Formula	Symmetry	System	Method	Theoretical direct band gap [eV]	experiment
monoclinic ordered Mg<sub>0.25</sub>Zn<sub>0.75</sub>O	Pm	+2.25% shear strain between [001] and [100]	PBE0@PBE	3.844	Mg0.25Zn0.75O (alloy, P63mc): band gap = 3.83 eV (film, optical absorption)